{"compound": "CeCu2Ge2", "space_group": "I4/mmm", "system": "+0.75% biaxial strain in the (001) plane", "method": "DFT (PBE)", "strain normal to the (001) plane [%]": -0.754}
{"compound": "Ba2LaTaO6", "space_group": "#148", "method": "DFT (PBEsol)", "computed band gap [eV]": 3.62}
{"compound": "LiLu4InS8", "space_group": "F-43m", "method": "PET-OMat-S (machine-learned potential)", "shear modulus (Hill average) [GPa]": 24.01, "Young's modulus (Hill average) [GPa]": 63.06, "elastic constant C11 [GPa]": 80.73, "elastic constant C12 [GPa]": 43.97, "elastic constant C44 [GPa]": 28.71}
{"compound": "BaSrNBr", "space_group": "#160", "method": "revTPSS", "energy of formation [eV per atom]": -1.33}
{"compound": "Ge11Sn", "space_group": "#8", "method": "PET-OMAD-S (machine-learned potential)", "bulk modulus [GPa]": 60}
{"compound": "Cu4SiP10", "space_group": "R3m", "method": "MACE-MPA-0 (machine-learned potential)", "lowest optical phonon at the zone centre (negative if imaginary) [cm⁻¹]": 85.34}
{"compound": "WAl5", "space_group": "#182", "system": "uniaxial [0001] strain of +0.8%", "method": "EAM (force field)", "energy relative to the unstrained cell [meV/atom]": 0.292, "uniaxial stress, positive in tension [GPa]": 0.685}
{"compound": "Ca2GeO4", "space_group": "#164", "method": "DFT (PBE)", "remark": "doubtful: it includes the strain energy of another functional's geometry", "energy of formation [eV per atom]": -2.38}
{"compound": "MgTe", "space_group": "F-43m", "measured": "band gap 3.6 eV", "method": "DFT (PBE)", "computed band gap [eV]": 2.47}
{"compound": "LuYO3", "space_group": "#156", "method": "DFT (PBEsol)", "static permittivity": 19.0}
{"compound": "GeSiO4", "space_group": "P21/c", "system": "-1.5% uniaxial strain along [001]", "method": "rigid-ion Morse (force field)", "volume [Å³ per atom]": 8.8}
{"compound": "Co3NiAl4", "space_group": "#146", "system": "uniaxial [11-20] strain of -1.5%", "method": "DFT-LDA", "density of states within about 0.2 eV of the Fermi level [states/eV per atom]": 0.775}